Computed values

Crystal  Symmetry  Case  Method  Theoretical Eg [eV]  measured
CdHg4ZnS6  Cm, no. 8  -  HSE03  0.89  -
Zn2STe  P-4m2, no. 115  -  HSE06@PBE  1.74  ZnS0.5Te0.5 (alloy): band gap 2.36 eV
TaVN2  P-6m2, no. 187  P-6m2 order with 33% unlike pairs  r²SCAN  0.00  -
MgCdSe2  P3m1, no. 156  -  HSE  2.41  -
MgCd2Te3  P3m1  +2.4% uniaxial strain along [11-20]  WC  0.90  -
LiAuF6  R-3  +1.6% biaxial strain in the (0001) plane  HSE06@PBE  4.38  -
Na3InF6  Fm-3m, no. 225  -  GW (G0W0 from PBEsol)  8.70  -
HfZrGe2O8  I-4, no. 82  -0.75% biaxial strain in the (001) plane  HSE06@PBE  5.87  -
CoPdPAs  Pmm2, no. 25  -  WC  0.00  -
WSe2  -  nanosheet, on the lattice of WS2  HSE  2.01  -
Cd2SeSO8  Amm2, no. 38  +0.8% biaxial strain in the (001) plane  GLLB-SC  4.34  -
LaScInN3  Imm2, no. 44  -  GGA-PBE  0.17  -
Al3GaO6  Cm  +1.5% biaxial strain in the (010) plane  r²SCAN  4.54  Al3GaO6 (alloy, R-3c): band gap 7.88 eV (film, XPS energy-loss onset)
Bi2Se3  Pnma, no. 62  at 6 GPa  GGA-PBEsol  0.67  Bi2Se3 (trigonal layered, R-3m) at ambient pressure: band gap 0.2 eV (optical measurement)
3C-SiC  F-43m, no. 216  +3% biaxial strain in the (001) plane, other dimensions held  GGA-PBE  1.13  unstrained SiC (3C, F-43m): band gap 2.4 eV (300 K)
Hf5SiN8  I-4, no. 82  -  GGA-PBEsol  1.81  -